Simulation summary

In experiments on CuNbO3 (C2/m), the volume is 13.54 Å³/atom (diffraction). HSEsol gives the copper niobium oxide CuNbO₃ (C2/m) a volume per atom of 14 Å³ per atom.
As measured, Sb2Se1.5S1.5 (alloy, Pnma) has a band gap of 1.33 eV (nanostructure, optical absorption). HSE06+D3 gives ordered Sb₂Se₁.₅S₁.₅ (R3m) a computed band gap E_g of 0.3 eV.
DD-r²SCANH with spin-orbit coupling gives K2Ga2Sb2O7 (P-3) a minimum direct energy gap less the fundamental gap with the dielectric-dependent hybrid DD-r²SCANH of 0.32 eV.
In experiments on Ni3V2O8 (Cmce), the volume is 10.74 Å³/atom (diffraction). DFT (r2SCAN) predicts that kagome-staircase nickel orthovanadate has a volume per atom of 11 Å³ per atom.
Boltzmann equation in r²SCAN+rVV10, with Be's mass set to 112.4 predicts that Cu2BeSiTe4 (I-42m) (temperature: 300, grain: 20, mass of: Be, mass: 112.4) has a κ_l,avg (300 K, BTE, r2SCAN, mass of one element modified) of 10.01 W/(m·K), a r2SCAN Boltzmann-transport lattice thermal conductivity κ_l along the best-conducting direction at 300 K after mass substitution on one element of 10.49 W/(m·K), a lattice thermal conductivity along the least conductive direction at 300 K (BTE, r2SCAN, one element's atomic mass modified) of 9.05 W/(m·K), a lattice thermal conductivity anisotropy κ_max/κ_min at 300 K with one element's mass changed (BTE, r2SCAN) of 1.16, a κ_lat (avg., isotopically pure, 300 K, r2SCAN-BTE, mass of one element modified) of 10.24 W/(m·K) and a r²SCAN BTE mode-averaged phonon linewidth normalized by frequency at 300 K with mass substitution on one element of 0.92 %.
Eliashberg theory (on r²SCAN's linear response, with PBEsol's spin-orbit correction) predicts that Ir₂Ag intermetallic (P3̄m1) has a γ (r2SCAN, with SOC correction if any) of 7.73 mJ/(mol K²), a superconducting transition temperature from anisotropic Eliashberg theory in r2SCAN, including any correction for spin-orbit coupling of 0.2 K, an electron-phonon coupling constant λ of 0.36, an isotropic Eliashberg T_c of 0.0 K, an electron–phonon coupling constant times mean square phonon energy (r2SCAN, including any spin–orbit correction) of 99 meV² and a logarithmic average phonon frequency ω_log in r2SCAN, including any spin-orbit correction of 15.5 meV.
hybrid DFT (HSE06) gives the nickel oxide Ni₆O₇ (P1) (remark: the magnetic order is undecided) a net spin moment of 0.2 Bohr magnetons per atom.
hybrid DFT (HSE06) gives Li₂FeSiS₄ (Pmn2₁) a computed band gap E_g of 3.5 eV.